{"formula": "Ag2Al6FeMn3", "sg": "I4mm, no. 107", "xc": "DFT (r2SCAN)", "remark": "doubtful: the cell isn't fully relaxed", "energy of formation [eV/atom]": -0.2}
{"formula": "ZrSi2C3", "sg": "I-4m2", "xc": "hybrid DFT (HSE06)", "calculated band gap [eV]": 1.1}
{"formula": "AgHfNb", "sg": "P4/nmm, no. 129", "xc": "HSE03", "volume [Å³/atom]": 19}
{"formula": "Hf3Se6TaTe2", "sg": "P2/m, no. 10", "xc": "rev-vdW-DF2", "remark": "doubtful: it includes the strain energy of another functional's geometry", "energy of formation [eV/atom]": -1.1}
{"formula": "Mo3Nb2Ti", "sg": "Amm2, no. 38", "xc": "DFT (PBEsol)", "density of states within about 0.2 eV of the Fermi level [states/eV per atom]": 0.967, "shear modulus (Hill average) [GPa]": 66.10, "Young's modulus (Hill average) [GPa]": 179.7, "Drude plasma energy (mean over directions) [eV]": 6.419, "resistivity times mean free path, ρλ (mean over directions) [10⁻¹⁶ Ω m²]": 6.735, "Poisson's ratio (Hill average)": 0.359}
{"formula": "ClHNa2O", "sg": "P2_1/m, no. 11", "xc": "DFT (PBEsol)", "highest zone-centre vibration of the computed cell [cm⁻¹]": 3625}
{"formula": "Co2MnY2", "sg": "Immm, no. 71", "xc": "hybrid DFT (HSE06)", "remark": "doubtful; without LO-TO splitting", "top optical phonon [cm-1]": 241}
{"formula": "Ge3Pb2", "sg": "C2/m, no. 12", "xc": "PET-OMAD-S (machine-learned potential)", "remark": "without LO-TO splitting", "top optical phonon [cm-1]": 245}
{"formula": "Cu3Al5", "sg": "Fmm2", "case": "on the lattice of Ag3Al5", "xc": "DFT (r2SCAN)", "mean distance to the nearest neighbour [Å]": 2.715, "mean distance from the Cu site to its 12 nearest neighbours [Å]": 2.833}
{"formula": "La2NdYPd4", "sg": "Cm", "xc": "LDA+U+SOC", "net moment [μB/atom]": 0.4}
{"formula": "C2Fe3Ni3Zn2", "sg": "Fmmm, no. 69", "xc": "DFT (r2SCAN)", "density [g/cm³]": 7.657, "mean distance to the nearest neighbour [Å]": 2.041, "lattice constant a [Å]": 7.548, "lattice constant b [Å]": 7.548, "lattice constant c [Å]": 7.590, "mean distance from Fe to its 2 nearest neighbours [Å]": 1.901}
{"formula": "ordered Si0.75Ge0.25O2", "sg": "P1, no. 1", "xc": "DFT (r2SCAN)", "calculated band gap [eV]": 5.6}
{"formula": "AsGa3N4", "sg": "R3m, no. 160", "case": "constrained to the InGa3N4 lattice", "xc": "PET-OMat-S (machine-learned potential)", "lowest optical phonon at the zone centre (negative if imaginary) [cm⁻¹]": 62.22}
{"formula": "ordered Sc0.5Ga0.5N", "sg": "Cm, no. 8", "case": "under uniaxial strain of -2% in the [010] direction", "xc": "hybrid DFT (HSE06)", "remark": "without LO-TO splitting", "top optical phonon [cm-1]": 715}
{"formula": "AlCa2LiO4", "sg": "I-42m, no. 121", "xc": "DFT (PBEsol)", "remark": "without LO-TO splitting", "top optical phonon [cm-1]": 655}
{"formula": "magnesium gallium selenide (MgGa2Se4)", "sg": "P-42m, no. 111", "xc": "SOGGA", "lowest optical phonon at the zone centre (negative if imaginary) [cm⁻¹]": 71.59}
{"formula": "Pb4S4SeSn", "sg": "R-3m, no. 166", "case": "ε_biax = +2% in the (0001) plane", "xc": "GAM", "lowest optical phonon at the zone centre (negative if imaginary) [cm⁻¹]": -92.74}
{"formula": "Cd2SnSiBi4", "sg": "I-42m", "xc": "MACE-MPA-0 (machine-learned potential)", "elastic constant C44 [GPa]": 8.12, "Poisson's ratio (Hill average)": 0.410, "longitudinal speed of sound in a polycrystal [km/s]": 2.340, "transverse speed of sound in a polycrystal [km/s]": 0.915, "elastic Debye temperature [K]": 92.67}
{"formula": "ClI2Y", "sg": "C2/m, no. 12", "xc": "HSE06+BSE", "binding energy of the lowest direct exciton [eV]": 1.070, "energy of the lowest bright exciton [eV]": 3.246, "refractive index at 589 nm with excitons": 2.106}
{"formula": "AgCuHgS4Sn", "sg": "I-4, no. 82", "case": "ε_biax = +1% in the (100) plane", "xc": "hybrid DFT (HSE06)", "calculated band gap [eV]": 0.8}
{"formula": "cinnabar (mercury(II) sulfide)", "case": "+2.25% [0001]/[1-100] shear strain", "xc": "HISS", "calculated band gap [eV]": 3.0, "experiment": "unstrained HgS (red HgS, P3121): band gap = 2.1 eV"}
{"formula": "HfSiO4", "sg": "I41/amd", "case": "at 10 GPa", "xc": "DFT (r2SCAN)", "volume [Å³/atom]": 10, "experiment": "HfSiO4 (I41/amd) at ambient pressure: volume = 10.73 Å³/atom (diffraction)"}
{"formula": "AlCdInTe4", "sg": "I-4, no. 82", "xc": "HISS+SOC", "bulk modulus [GPa]": 28}
{"formula": "arsenic(III) selenide (As2Se3)", "sg": "C2/m, no. 12", "xc": "r2SCAN+D3(BJ)", "volume [Å³/atom]": 24, "experiment": "volume = 23.13 Å³/atom (diffraction)"}